Calculated properties

PET-OMAD-S (machine-learned potential) predicts that Zr4HfAlN6 [C2/m] (ε_biax = +0.5% in the (001) plane) has a volume per atom of 12.6 Å³ per atom.
SevenNet-0+D3(BJ) (machine-learned potential) predicts that SrTiN2O8 [C2/c] has a volume per atom of 11.5 Å³ per atom.
DFT (PBEsol) gives Hf3Nb2Pt [Cmmm] a volume per atom of 18.6 Å³ per atom.
PET-OMat-S (machine-learned potential) gives Sn3Zn4SeTe6 [C2/m] a volume per atom of 27.7 Å³ per atom.
SevenNet-0 (machine-learned potential) predicts that NiAl2B2 [P4/mbm] has a volume per atom of 10.0 Å³ per atom.
DFT (r2SCAN) gives CaFe2B2 [I4/mmm] a volume per atom of 13.0 Å³ per atom.
DFT (r2SCAN) gives ordered Ga0.6Al0.4P0.8Sb0.2 [Imm2] a volume per atom of 21.9 Å³ per atom.
In the lab, unstrained NpBr3 (P63/m) shows a volume of 29.73 Å³/atom (diffraction). CHGNet 0.3.0 (machine-learned potential) gives NpBr3 [P6_3/m] (ε_biax = +2.4% in the (0001) plane) (remark: doubtful: it relaxed to a cell whose proportions differ from the given one's by over 8%) a volume per atom of 33.7 Å³ per atom.
Experiment gives C12H4I4O2S4 (P-1) at ambient pressure a volume of 17.76 Å³/atom (300 K, diffraction). rVV10 predicts that C12H4I4O2S4 [P-1] (pressure: 4.5 GPa) has a volume per atom of 14.3 Å³ per atom.
r2SCAN+D3(BJ) gives Mo3S4Se2 [Cm] (ε_biax = -1.5% in the (001) plane) a volume per atom of 18.3 Å³ per atom.
HSE06+D3(BJ) predicts that TiTa2NbS8 [P2/m] has a volume per atom of 17.9 Å³ per atom.
PET-OMat-S (machine-learned potential) predicts that Pt2AuSn4 [R-3m] has a volume per atom of 22.9 Å³ per atom.
DFT (PBEsol) gives Ti4CoAl3 [Cm] a volume per atom of 15.1 Å³ per atom.
DFT (PBEsol) predicts that IrGa4Al [I4/mcm] (-2.4% biaxial strain in the (001) plane) has a volume per atom of 15.9 Å³ per atom.
MACE-MPA-0 (machine-learned potential) predicts that Sc2Bi4O9 [C2/m] has a volume per atom of 16.8 Å³ per atom.
DFT (PBEsol) gives Sc2Ti2BiSb [I4mm] a volume per atom of 20.8 Å³ per atom.